DFT results

With DFT-LDA, we obtain for cubic ZrCoNiZn (space group F-43m) (uniaxially strained by -0.5% along [111]) a density of states within about 0.2 eV of the Fermi level of 0.807 states/eV per atom, a mean Fermi velocity of 3.220 10⁵ m/s, an energy relative to the unstrained cell of 0.191 meV/atom and a uniaxial stress, positive in tension of -1.016 GPa.
Calculations on WC-type NbN (space group P-6m2) with DFT (PBEsol) yield a volume of 11 Å³/atom. Experimentally, it has a volume of 10.44 Å³/atom (diffraction).
Calculations on Ti4Nb3MoN4 (space group I4mm) with HSEsol yield a calculated band gap of 0.0 eV.
With DFT-LDA, we obtain for hexagonal TiPdGe (space group P-62m) a density of states within about 0.2 eV of the Fermi level of 0.553 states/eV per atom.
With HSE06 hybrid DFT, we obtain for monoclinic Zn2HfO4 (space group C2/m) a formation energy of -2.4 eV/atom.
Calculations on 15R-ZnS (space group R3m) (+4.5% biaxial strain in the (0001) plane, other dimensions held) with r2SCAN meta-GGA yield an energy relative to the unstrained cell of 41.83 meV/atom and a mean in-plane stress, positive in tension of 6.878 GPa.
Calculations on cubic MgZnAl (space group F-43m) with HSE06 hybrid DFT yield a volume of 20 Å³/atom.
With HSE06+D3, we obtain for CdI2-type VI2 (uniaxially strained by +1.5% along [1-100]) a calculated band gap of 3.5 eV.
With HSE12s, we obtain for Sc9NiPd2 (space group Immm) a volume of 21 Å³/atom.
Calculations on 2H-CuAlO2 (space group P6_3/mmc) (under biaxial strain of -1% in the (11-20) plane) with TASK yield a calculated band gap of 2.8 eV.
Calculations on YRhTe (space group F-43m) with rev-vdW-DF2 yield a volume of 23 Å³/atom.
With optPBE-vdW, we obtain for tetragonal RbCdP (space group P4/nmm) a mean electron effective mass of 0.10 m_e.